DFT results

Ag1 Co4 Ga2 Ni1 (space group R-3m, #166) was studied in GGA-PBEsol, where its density of electronic states g(E) within roughly 0.2 eV on either side of the Fermi level equals 1.022 states/eV per atom, its spin polarization ratio near the Fermi energy equals -48.72 % and its largest on-site spin moment equals 0.992 μ_B.
B2 CoFe (+1.6% uniaxial strain parallel to [001]) was studied in r²SCAN, where its density of electronic states g(E) within roughly 0.2 eV on either side of the Fermi level equals 0.337 states/eV per atom, its average band velocity magnitude at EF equals 6.726 10⁵ m/s, its spin polarization ratio near the Fermi energy equals -23.43 %, its largest on-site spin moment equals 3.100 μ_B, its orbital magnetic moment μL of the most magnetic species equals 0.046 μ_B and its elastic strain energy equals 1.772 meV atom⁻¹. Experiment gives unstrained CoFe (CuZn type, Pm-3m) an ordered moment of 3 μB (for Fe, ordered state).
Au3 In1 Mn1 (space group P2_1/m, #11) was studied in HISS, where its density of electronic states g(E) within roughly 0.2 eV on either side of the Fermi level equals 0.234 states/eV per atom, its spin polarization ratio near the Fermi energy equals -10.76 % and its largest on-site spin moment equals 4.591 μ_B.
Within AM05, WV2C (space group Cmcm) (+3% uniaxial strain along [100], other dimensions held) is found to have a density of electronic states g(E) within roughly 0.2 eV on either side of the Fermi level of 0.500 states/eV per atom.
Within AM05, Co3 Cu1 Ni2 Ta2 (space group Cmmm, #65) is found to have a density of electronic states g(E) within roughly 0.2 eV on either side of the Fermi level of 0.385 states/eV per atom.
Hf1 Po1 (space group P6_3/mmc, #194) was studied in WC, where its density of electronic states g(E) within roughly 0.2 eV on either side of the Fermi level equals 0.366 states/eV per atom.
Within r²SCAN, In4 Pt1 (space group Im-3m, #229) (remark: doubtful) is found to have a density of electronic states g(E) within roughly 0.2 eV on either side of the Fermi level of 0.505 states/eV per atom.
Within LDA, hcp Li is found to have a density of electronic states g(E) within roughly 0.2 eV on either side of the Fermi level of 0.486 states/eV per atom, an average band velocity magnitude at EF of 7.763 10⁵ m/s, a GH of 7.70 GPa, a VRH-averaged elastic modulus E of 19.88 GPa, a structural energy difference ΔE relative to the bcc phase of -3.26 meV atom⁻¹ and a Poisson's ratio (Hill) of 0.291. Measurements on Li (Im-3m) find a shear modulus of 2.83 GPa (acoustic pulse-echo). Measurements on Li (bcc, Im-3m) find a Young's modulus of 11.7 GPa and a Poisson's ratio of 0.36 (298 K).